{"formula": "triclinic Bi4O11Ta2", "sg": "#2", "xc": "HSE06", "theoretical least direct gap [eV]": 4.14, "density [g/cm³]": 9.16, "energy above competing phases [meV/atom]": -1, "experimental value": "Bi4O11Ta2 (phase not stated): density 9.306 g/cm³ (from XRD lattice parameters)"}
{"formula": "cubic GaNi3", "sg": "#221", "xc": "r2SCAN", "volume [Å³/atom]": 11.1}
{"formula": "monoclinic CaGd2Te4", "sg": "#10", "xc": "r2SCAN", "theoretical band gap [eV]": 1.04}
{"formula": "chalcopyrite As2BeGe", "xc": "r2SCAN+rVV10", "largest acousto-optic figure of merit for longitudinal sound [10⁻¹⁵ s³/kg]": 21.69, "largest Brillouin figure n⁷p²/ρv [10⁻⁹ m² s/kg]": 306, "change of the mean refractive index with pressure [10⁻³ per GPa]": -10.75, "largest stress-optic coefficient [per TPa]": 17.06}
{"formula": "orthorhombic InS3Y", "sg": "#62", "xc": "r2SCAN", "volume [Å³/atom]": 22.1}
{"formula": "rhombohedral O3TiV (11-20) surface", "sg": "#161", "xc": "r2SCAN+U", "surface energy [J/m2]": 1.64}
{"formula": "orthorhombic zirconium cobalt trihydride (ZrCoH3)", "sg": "#63", "xc": "r2SCAN+DMFT at 600 K with a fixed double counting", "daylight transmittance of a metal's 10 nm film by DMFT [%]": 30, "paramagnet's gap in DMFT's optics [eV]": 0.0, "weight of the conductivity under 0.5 eV by DMFT, as a share of the bands' [%]": 77, "absorption coefficient at 5000 nm by DMFT [per μm]": 30.5, "reflectance at 5000 nm by DMFT [%]": 87, "solar absorptance of a flat surface by DMFT [%]": 52.6}
{"formula": "rhombohedral Bi2SrTe4", "sg": "#166", "xc": "r2SCAN, of the electrons alone, at long wavelengths", "birefringence": 0.694, "refractive index": 3.697}
{"formula": "LN-type zinc tin trioxide (10-17) surface", "xc": "PBEsol", "remark": "may be polar", "surface energy [J/m2]": 1.45}
{"formula": "Ba3Sr4O7", "sg": "R-3m", "case": "temperature: 300", "xc": "Boltzmann equation in r2SCAN", "mean lattice thermal conductivity in r2SCAN at 300 K [W/(m K)]": 3.72, "lattice thermal conductivity in its worst direction at 300 K by the Boltzmann equation in r2SCAN [W/(m K)]": 3.47, "ratio of the best direction's lattice thermal conductivity to the worst's at 300 K by the Boltzmann equation in r2SCAN": 1.11, "mean width of the phonons, as a share of their frequency, at 300 K by the Boltzmann equation in r2SCAN [%]": 4.28}
{"formula": "MnCo3Ge2", "sg": "Pmma", "case": "double counting: fixed, bands: r2scan, kelvin: 600, wavelength: 5000", "xc": "r2SCAN+DMFT at 600 K with a fixed double counting", "paramagnet's gap in DMFT's optics [eV]": 0.0, "reflectance at 5000 nm by DMFT [%]": 83, "absorption coefficient at 5000 nm by DMFT [per μm]": 26.8, "weight of the conductivity under 0.5 eV by DMFT, as a share of the bands' [%]": 81, "solar absorptance of a flat surface by DMFT [%]": 43.8, "daylight transmittance of a metal's 10 nm film by DMFT [%]": 30}
{"formula": "ScB12", "sg": "Fm-3m", "xc": "r2SCAN", "volume [Å³/atom]": 7.8, "experimental value": "volume 7.80 Å³/atom (diffraction)"}
{"formula": "NbMo5", "sg": "Cmmm", "xc": "r2SCAN+rVV10", "ratio of the second-greatest to the greatest of the three principal plasma energies": 0.97, "share of sunlight that a flat surface absorbs [%]": 33, "transmittance of daylight through a film 10 nm thick [%]": 14, "plasmonic quality −ε1/ε2 at 1064 nm": 0.46, "reflectance at 1064 nm [%]": 70, "contrast of the reflectance between polarisations at 1064 nm [points]": 1}
{"formula": "orthorhombic CsHgPrSe3", "sg": "#63", "xc": "HSEsol", "remark": "4f moments left out", "magnetic moment [μB/atom]": 0.00}
{"formula": "monoclinic Li2S3Sn", "sg": "#9", "xc": "r2SCAN+rVV10", "formation energy [eV/atom]": -1.05}
{"formula": "MoGe2", "sg": "Pnma", "case": "(001) surface", "xc": "r2SCAN", "surface energy [J/m2]": 1.70}
{"formula": "Ta2Co6C", "sg": "Fm-3m", "xc": "r2SCAN", "bulk modulus [GPa]": 241}
{"formula": "rhombohedral CoSe6Ti3", "sg": "#148", "xc": "r2SCAN", "mean absorption of a small sphere in water from 400 to 700 nm [μm² per μm³]": 13.9}
{"formula": "tetragonal AlCuHg2Se4", "sg": "#82", "xc": "Boltzmann equation in r2SCAN", "share of the lattice thermal conductivity that is tunnelling between modes at 300 K by the Boltzmann equation in r2SCAN [%]": 10.93, "ratio of the best direction's lattice thermal conductivity to the worst's at 300 K by the Boltzmann equation in r2SCAN": 1.01, "lattice thermal conductivity in its worst direction at 300 K by the Boltzmann equation in r2SCAN [W/(m K)]": 0.80, "mean width of the phonons, as a share of their frequency, at 300 K by the Boltzmann equation in r2SCAN [%]": 5.02, "mean lattice thermal conductivity at 300 K by the Boltzmann equation in r2SCAN [W/(m K)]": 0.81}
{"formula": "SrCaGe", "sg": "Pnma", "xc": "r2SCAN with independent particles and HSE06's gap, at long wavelengths", "long-wave birefringence by independent particles": 0.029, "long-wave refractive index by independent particles": 3.55}
{"formula": "CaMn2Bi2", "sg": "P-3m1", "case": "temperature: 300, mass of: Bi, mass: 74.9", "xc": "Boltzmann equation in r2SCAN, with Bi's mass set to 74.9", "remark": "without scattering by spins", "mean lattice thermal conductivity at 300 K by the Boltzmann equation in r2SCAN, with one element's mass changed [W/(m K)]": 3.98, "lattice thermal conductivity in its best direction at 300 K by the Boltzmann equation in r2SCAN, with one element's mass changed [W/(m K)]": 4.00, "lattice thermal conductivity in its worst direction at 300 K by the Boltzmann equation in r2SCAN, with one element's mass changed [W/(m K)]": 3.94, "ratio of the best direction's lattice thermal conductivity to the worst's at 300 K by the Boltzmann equation in r2SCAN, with one element's mass changed": 1.01, "mean lattice thermal conductivity with one isotope of each element at 300 K by the Boltzmann equation in r2SCAN, with one element's mass changed [W/(m K)]": 3.99, "lattice thermal conductivity along a at 300 K by the Boltzmann equation in r2SCAN, with one element's mass changed [W/(m K)]": 4.00}
{"formula": "ScV2O6", "sg": "Cm", "xc": "HSE06, on the structure from r2SCAN+U, of the electrons alone, at long wavelengths", "refractive index": 2.251, "birefringence": 0.258}
{"formula": "karrooite (MgTi2O5)", "sg": "Cmcm", "case": "temperature: 300, grain: 50", "xc": "Boltzmann equation in r2SCAN+U", "mean lattice thermal conductivity at 300 K by the Boltzmann equation in r2SCAN+U [W/(m K)]": 10.90, "lattice thermal conductivity in its worst direction at 300 K by the Boltzmann equation in r2SCAN+U [W/(m K)]": 10.20, "ratio of the best direction's lattice thermal conductivity to the worst's at 300 K by the Boltzmann equation in r2SCAN+U": 1.15, "mean width of the phonons, as a share of their frequency, at 300 K by the Boltzmann equation in r2SCAN+U [%]": 2.60, "share of the lattice thermal conductivity that is tunnelling between modes at 300 K by the Boltzmann equation in r2SCAN+U [%]": 6.21, "mean lattice thermal conductivity in grains of 50 nm at 300 K by the Boltzmann equation in r2SCAN+U [W/(m K)]": 5.18}
{"formula": "orthorhombic silver potassium carbonate (KAgCO3)", "sg": "#73", "xc": "r2SCAN+rVV10", "magnetic moment [μB/atom]": 0.00}
{"formula": "monoclinic Ba2O8Sn3 (22-1) surface", "sg": "#12", "xc": "r2SCAN", "surface energy [J/m2]": 0.87}
{"formula": "Ti3SiN", "sg": "Cmcm", "xc": "G0W0 from r2SCAN", "lifetime of electrons at 2 eV by G0W0 [fs]": 5.5, "inelastic mean free path of electrons at 2 eV by G0W0 [nm]": 1.2, "inelastic mean free path of electrons at 5 eV by G0W0 [nm]": 0.3, "lifetime of holes at 2 eV by G0W0 [fs]": 5.5, "inelastic mean free path of holes at 2 eV by G0W0 [nm]": 1.4}
{"formula": "Ba3Mo2O7", "sg": "I4/mmm", "xc": "PBE0", "theoretical band gap [eV]": 2.20}
{"formula": "rhombohedral cadmium carbodiimide (CdCN2)", "sg": "#166", "xc": "Boltzmann equation in r2SCAN", "share of the lattice thermal conductivity that is tunnelling between modes at 300 K by the Boltzmann equation in r2SCAN [%]": 7.72, "ratio of the best direction's lattice thermal conductivity to the worst's at 300 K by the Boltzmann equation in r2SCAN": 1.65, "lattice thermal conductivity in its worst direction at 300 K by the Boltzmann equation in r2SCAN [W/(m K)]": 5.65, "mean width of the phonons, as a share of their frequency, at 300 K by the Boltzmann equation in r2SCAN [%]": 4.57, "mean lattice thermal conductivity in r2SCAN at 300 K [W/(m K)]": 6.87}
{"formula": "cubic barium zinc tungstate (Ba2ZnWO6)", "sg": "#225", "xc": "r2SCANh", "magnetic moment [μB/atom]": 0.00}
{"formula": "rhombohedral BiErO3", "sg": "#161", "xc": "HSE06", "volume [Å³/atom]": 16.0}
{"formula": "orthorhombic Ba2Ge2Te5", "sg": "#33", "xc": "r2SCAN+rVV10", "theoretical band gap [eV]": 0.97}
{"formula": "Sr3Ga8", "sg": "Immm", "case": "(114) surface", "xc": "r2SCAN", "work function [eV]": 3.57}